{"formula": "monoclinic NbW2Mo", "sg": "Pm, No. 6", "xc": "DFT-PBE", "volume per atom [Å3/atom]": 16.5}
{"formula": "rhombohedral Pb2CGe", "sg": "R3m, No. 160", "xc": "DFT-PBEsol", "formation energy from the elements [eV/atom]": 0.43}
{"formula": "B2 ScRu", "sg": "Pm-3m, No. 221", "xc": "DFT-r2SCAN", "volume per atom [Å3/atom]": 16.4, "measured": "volume = 16.43 Å³/atom (diffraction)"}
{"formula": "Y5Co2In4", "sg": "Pbam", "xc": "DFT-PBE", "lattice parameter along the a axis [Å]": 7.982, "b lattice parameter [Å]": 18.00, "unit-cell parameter c [Å]": 3.585}
{"formula": "cubic scandium monoantimonide", "sg": "Fm-3m, No. 225", "case": "under an applied pressure of 16 GPa", "xc": "DFT-PBEsol", "volume per atom [Å3/atom]": 20.8}
{"formula": "In2AlGaSe2Te2", "case": "sheet", "xc": "SCAN", "calculated energy gap [eV]": 1.50}
{"formula": "α-trilithium nitride", "case": "uniaxial strain ε = -0.5% along [0001]", "xc": "HSE06@PBE", "calculated E_g (direct) [eV]": 2.339}
{"formula": "cubic TiMo", "sg": "Pm-3m, No. 221", "xc": "SevenNet-l3i5 (machine-learned potential)", "bulk modulus K [GPa]": 211}
{"formula": "rhombohedral V2MoNiSi2", "sg": "R3m, No. 160", "xc": "PET-OMat-S (machine-learned potential)", "bulk modulus K [GPa]": 160}
{"formula": "rhombohedral Ni3Fe", "sg": "R-3m, No. 166", "case": "uniaxial strain ε = -1% along [11-20]", "xc": "MACE-MPA-0 (machine-learned potential)", "volume per atom [Å3/atom]": 11.1, "measured": "unstrained Ni3Fe (Pm-3m): volume = 11.14 Å³/atom (diffraction)"}
{"formula": "tetragonal Sc4AlGaN6", "sg": "P4/nmm, No. 129", "case": "(100) in-plane biaxial strain of +1.5%", "xc": "DFT (LDA)", "calculated energy gap [eV]": 0.15}
{"formula": "trigonal Ti2S3Se", "sg": "P3m1, No. 156", "case": "at the lattice parameters of Mo2S3Se", "xc": "rev-vdW-DF2", "density of electronic states g(E) within roughly 0.2 eV on either side of the Fermi level [states/eV per atom]": 0.317}
{"formula": "rutile MgF2", "sg": "P42/mnm", "case": "-1.2% biaxial strain in the (001) plane", "xc": "DFT-PBEsol", "calculated energy gap [eV]": 7.00, "measured": "unstrained MgF2 (P42/mnm): band gap = 12.0 eV"}
{"formula": "rhombohedral Hf6NbC4N3", "sg": "R3m, No. 160", "case": "(11-20) in-plane biaxial strain of -2%", "xc": "DFT-PBEsol", "volume per atom [Å3/atom]": 11.4}
{"formula": "orthorhombic W3MoSe8", "sg": "Imm2, No. 44", "case": "(010) in-plane biaxial strain of +0.8%", "xc": "PBE+D3(BJ)", "E_strain [meV/atom]": 1.695, "mean biaxial stress (tension positive) [GPa]": 1.783}
{"formula": "beta-gallium monoselenide", "xc": "r2SCAN+D3(BJ)", "total-energy difference E − E_P-6m2 [meV/atom]": 0.05}
{"formula": "MnP-type palladium monogermanide", "case": "(010) in-plane biaxial strain of -1%", "xc": "DFT-PBEsol", "volume per atom [Å3/atom]": 15.7, "measured": "unstrained PdGe (Pnma): volume = 15.75 Å³/atom (diffraction)"}
{"formula": "tetragonal molybdenum mononitride", "sg": "I4/mmm, No. 139", "xc": "SCAN", "remark": "doubtful: it includes the strain energy of another functional's geometry", "energy per atom referenced to the NiAs-type structure [meV/atom]": 217.9}
{"formula": "NiPtO4", "case": "sheet, +2% biaxial strain in its plane", "xc": "DFT-PBE", "E_strain [meV/atom]": 10.44, "avg. in-plane σ_2D (tension > 0) [N/m]": 3.123}
{"formula": "tetragonal lead zirconate titanate 50/50", "sg": "P4mm, No. 99", "case": "uniaxial strain ε = -3% along [110]", "xc": "DFT-PBEsol", "⟨ε_⊥⟩ [%]": 1.505}
{"formula": "ScTi3N4", "sg": "Pm-3m", "case": "+2% biaxial strain in the (001) plane", "xc": "DFT-PBE", "ρ_calc [g/cm^3]": 4.925, "avg. NN distance r_NN [Å]": 2.137, "minimum first-shell distance around N [Å]": 2.137, "distance from nitrogen to the furthest atom in its first coordination sphere [Å]": 2.197, "out-of-plane strain ε_⊥ for the (001) orientation [%]": -0.785}
{"formula": "hexagonal Ru5Rh", "sg": "P-6m2, No. 187", "xc": "DFT-PBE", "volume per atom [Å3/atom]": 13.9}
{"formula": "K2WCl6", "sg": "Fm-3m", "xc": "DFT-r2SCAN", "lattice parameter along the a axis [Å]": 9.772, "ρ_calc [g/cm^3]": 3.379, "avg. NN distance r_NN [Å]": 2.610, "minimum first-shell distance around Cl [Å]": 2.368, "distance from chlorine to the furthest atom in its first coordination sphere [Å]": 2.368, "measured": "a = 9.88 Å (K2PtCl6 type)"}
{"formula": "trigonal Zn8S5Se3", "sg": "P3m1, No. 156", "xc": "HSE06@PBE", "calculated energy gap [eV]": 2.58}